DFT results

InGaAlN3 in #8; r2SCAN meta-GGA; calculated direct gap E_g,dir 1.327 eV
CoNi3Ge2Si2 in #6, +0.8% (010) biaxial strain; DFT (PBE); maximum distance from Si to its first-shell neighbors 2.791 angstrom; out-of-plane strain normal to (010) -1.308 %
Au2PdIn in P4/mmm, -1% biaxial strain in the (001) plane; PET-MAD-S 1.6 (machine-learned potential) (remark: without LO-TO splitting); highest Γ-point phonon frequency 163 cm-1
WCrCuAl5 in #123; SevenNet-l3i5 (machine-learned potential); bulk modulus B 156 GPa
CdScS2Cl in #10; HSE06 hybrid DFT; calculated band gap 1.88 eV
RbBe2BO3F2 in #155; DFT (PBEsol); density 2.940 g/cc; ⟨d_NN⟩ 1.609 angstrom; cell parameter a 4.448 angstrom; c-axis length 19.81 angstrom; Rb-site bond length averaged over the 6 nearest neighbours 2.835 angstrom; vs measured: a = 4.434, c = 19.758 Å (R32, single crystal, X-ray diffraction)
SrCo2Re2O7 in #155; r2SCAN meta-GGA; total magnetic moment per atom 0.00 Bohr magnetons per atom
cubic CaZrO3 in #221, optimized from Pm-3m input geometry; DFT (PBE); cell parameter a 4.138 angstrom; density 4.202 g/cc; ⟨d_NN⟩ 2.240 angstrom; closest interatomic contact involving zirconium 2.069 angstrom; vs measured: a = 4.02 Å (diffraction); CaZrO3 (perovskite type, Pnma): density = 4.621 g/cm³ (X-ray cell volume)
Bi2Ni2Al2O9 in #55; r2SCAN meta-GGA; total magnetic moment per atom 0.13 Bohr magnetons per atom
Bi4SbO4I in #12; MACE-MPA-0 (machine-learned potential); frequency of the lowest Γ-point optical mode (negative values denote imaginary frequencies) 26.99 cm-1
Mg3PAs in #67, -3% (100) biaxial strain; DFT (PBE); elastic strain energy 16.29 meV atom⁻¹; mean in-plane stress σ_∥ (positive = tensile) -3.956 GPa
HfCoNiSi2 in #5; DFT (PBEsol); density 8.945 g/cc; ⟨d_NN⟩ 2.345 angstrom; cell parameter a 5.225 angstrom; b 15.63 angstrom; c-axis length 5.469 angstrom; ∠(a, c) of the conventional cell 118.5 °
YCd3 in Fm-3m; SevenNet-0 (machine-learned potential); volume per atom 23.3 Å3/atom; vs measured: volume = 25.45 Å³/atom (diffraction)
cubic SrTiO3 in #221, under 6 GPa; GW (G0W0 from PBE); calculated direct gap E_g,dir 3.745 eV; vs measured: SrTiO3 (cubic perovskite, Pm-3m) at ambient pressure: smallest direct gap = 3.77 eV (single crystal, 300 K, spectroscopic ellipsometry)
TaMoSe4 in #187; PBE+D3(BJ); density of states N(E) averaged over approximately E_F ± 0.2 eV 0.436 states/eV per atom
In2Si2O7 in #227, under 6 GPa; DFT (PBE); CBM effective mass 0.29 m_0
CoRuAl2 in P4/mmm, -1.5% uniaxial strain along [001]; r2SCAN meta-GGA; density of states N(E) averaged over approximately E_F ± 0.2 eV 0.493 states/eV per atom; average electron speed at the Fermi level 4.381 10⁵ m/s
Ba2SrSn3O9 in P4/mmm; SevenNet-l3i5 (machine-learned potential); E_f -2.18 eV atom⁻¹
FeNiAgPb in #99; PET-OMat-S (machine-learned potential); bulk modulus B 79 GPa
ZrHf3N4 in #12; DFT-LDA; density of states N(E) averaged over approximately E_F ± 0.2 eV 0.313 states/eV per atom
LiMnNbO4 in #95; DFT (PBEsol) (remark: not the ground state); volume per atom 11.3 Å3/atom
Hf2ZrTi2N5 in R3m; PET-OMat-S (machine-learned potential); Voigt–Reuss–Hill shear modulus 144.5 GPa; Young's modulus E in the Hill approximation 363.9 GPa; elastic modulus C11 433.0 GPa; elastic modulus C12 147.6 GPa; elastic modulus C13 173.0 GPa; elastic modulus C33 412.1 GPa
ZnSiO3 in #12, ε_[010] = +3%, uniaxial; r2SCAN meta-GGA; frequency of the lowest Γ-point optical mode (negative values denote imaginary frequencies) 85.26 cm-1
Ag5CuBi2 in Pmm2; DFT-LDA (remark: doubtful: it includes the strain energy of another functional's geometry); E_f 0.16 eV atom⁻¹
HfSnSe2Te2, 2D sheet, in-plane strain: +3%, biaxial; r2SCAN meta-GGA; density of states N(E) averaged over approximately E_F ± 0.2 eV 0.225 states/eV per atom
PtGeSTe in #160; r2SCAN meta-GGA (remark: without LO-TO splitting); highest Γ-point phonon frequency 221 cm-1
InCoTeSe in #156; PET-OMat-S (machine-learned potential); elastic modulus C44 12.52 GPa; ν (Hill average) 0.280; longitudinal acoustic velocity (polycrystalline average) 2.832 km s⁻¹; v_t (polycrystal) 1.566 km s⁻¹; Θ_D (elastic) 181.8 K
zinc-blende BP in #216; CHGNet 0.3.0 (machine-learned potential); volume per atom 11.7 Å3/atom; vs measured: volume = 11.77 Å³/atom (diffraction)
VO2 in #136, cell parameters taken from SnO2; DFT (PBEsol); ⟨d_NN⟩ 2.039 angstrom; V-site bond length averaged over the 6 nearest neighbours 2.067 angstrom
Ti3Co3B in #227; DFT (PBE); cell parameter a 11.25 angstrom
Al5PAs4 in R3m; PET-MAD-S 1.6 (machine-learned potential); volume per atom 22.4 Å3/atom
PbCdSeTe in #160, ε_[11-20] = +1.5%, uniaxial; r2SCAN meta-GGA; volume per atom 28.8 Å3/atom